compound  space group  system  theory  result  measured
copper  -  -  LDA  B_0 187 GPa  bulk modulus 140 GPa (fcc)
tetragonal tantalum tetratelluride  #124  -  PBE  cell parameter a 6.644 angstrom; c lattice constant 6.928 angstrom; D_calc 7.509 g/cm3; average nearest-neighbor distance ⟨d_NN⟩ 2.900 angstrom  a = 6.51, c = 6.81 Å (powder X-ray diffraction)
Co  Fm-3m  -  EAM (force field)  cell volume per atom 11.2 Å³ per atom  volume 11.13 Å³/atom (diffraction)
rhombohedral Ga₆InN₂Sb₅  #160  -  SevenNet-l3i5 (machine-learned potential)  lowest Γ-point phonon frequency excluding acoustic modes (imaginary reported as negative) -172.8 cm-1  -
rhombohedral Ge₇Si₃  #160  -1.5% (0001) biaxial strain  PBEsol  cell parameter a 3.905 angstrom; c lattice constant 48.87 angstrom; D_calc 4.576 g/cm3; average nearest-neighbor distance ⟨d_NN⟩ 2.400 angstrom; distance from silicon to the closest atom in its first coordination shell 2.376 angstrom; longest Si–neighbour distance in the first coordination sphere 2.408 angstrom  -
orthorhombic MoTiN  #43  -  PET-OMAD-S (machine-learned potential)  energy difference ΔE with respect to the Imma ordered configuration -14.65 meV/atom  -
Y3Sc3FeSb2  Amm2  +2% uniaxial strain along [010]  vdW-DF-C09  average DOS within approximately ±0.2 eV of the Fermi level 1.040 states/eV per atom; E(ε) − E(0) 2.466 meV/atom; uniaxial stress (tension positive) 1.627 GPa  -
trigonal AlScCu₂O₄  #164  -  PBE  isotropic shear modulus μ (Hill approximation) 54.48 GPa; E_VRH 145.4 GPa; elastic tensor component C11 214.5 GPa; elastic tensor component C12 74.87 GPa; elastic tensor component C13 94.63 GPa  -
tetragonal Cu₂Sc  #141  -  PBE  average DOS within approximately ±0.4 eV of the Fermi level 0.676 states/eV per atom  -
hexagonal CoTiSi  #189  +0.5% (0001) biaxial strain  PBE  lowest Γ-point phonon frequency excluding acoustic modes (imaginary reported as negative) 95.07 cm-1  -
MnZn7Ge4O16  P-1  -  PBE+U  formation energy -1.92 eV/atom  -
rhombohedral AlGaNAs  #160  -  AM05  average DOS within approximately ±0.2 eV of the Fermi level 0.143 states/eV per atom  -